We ran r2SCAN+D4 on a sheet of aluminum oxychloride (AlOCl) (Pmmn, No. 59) (2-layer) and found that its calculated band gap is 6.9 eV.
When Ba₃NaSbO₆ (R3̄c, No. 167) is calculated with LDA, the calculated band gap is 3.1 eV.
When ZnPbSSe (112̄0) (P3m1, No. 156) (3.9 Å thick film) is calculated with HSE06 (remark: doubtful: the cells may differ in a second way, such as a distortion that only some of them made, so their differences needn't come from the stated change), the calculated band gap is 3.4 eV.
We ran r2SCAN on AlGaInP₃ (010) (Imm2, No. 44) (4.0 Å thick film) and found that its calculated band gap is 2.0 eV.
When Cu₃FeY₆ (P6̄, No. 174) is calculated with PBE, the calculated band gap is 0.0 eV.
We ran PW91 on NbLaBa₂O₆ (010) (C2/m, No. 12) (9.2 Å thick film) and found that its calculated band gap is 2.0 eV.
We ran vdW-DF-cx on Sc5InN6 (Cmmm) and found that its calculated band gap is 0.4 eV.
When GaAlSc₄N₆ (010) (C2/m, No. 12) (4.6 Å thick film) is calculated with r2SCAN, the calculated band gap is 0.0 eV.
When ordered In₀.₇₅Ga₀.₂₅P₀.₂₅Sb₀.₇₅ (Cm, No. 8) is calculated with PBEsol, the calculated band gap is 0.0 eV.
When a sheet of Sn₃SiGeC₃ (P3m1, No. 156) (1 monolayer) is calculated with rev-vdW-DF2, the calculated band gap is 0.0 eV.
When SnPbCs₂Cl₆ (P4/mmm, No. 123) is calculated with PBE, the calculated band gap is 1.5 eV.
We ran PBEsol on the (010) surface of In3GaN4 (Cm) (5.2 Å film) and found that its calculated band gap is 0.5 eV.
When ordered In₀.₈Al₀.₂As₀.₆P₀.₂Sb₀.₂ (P1, No. 1) is calculated with PBEsol, the calculated band gap is 0.2 eV.
Experiment gives MgZn2O3 (alloy, P63mc) a band gap of 3.99 eV (film, optical transmission). When MgZn2O3 (P3m1) is calculated with HSE06@PBE, the calculated band gap is 3.2 eV.
When In₅NP₃As (010) (Imm2, No. 44) (8.2 Å thick film) is calculated with PBEsol, the calculated band gap is 0.3 eV.
Measurements on InP (P63mc) find a band gap of 1.42 eV (nanostructure, 300 K, photoluminescence). When wurtzite indium phosphide (112̄0) (6.2 Å thick film) is calculated with PBEsol, the calculated band gap is 1.2 eV.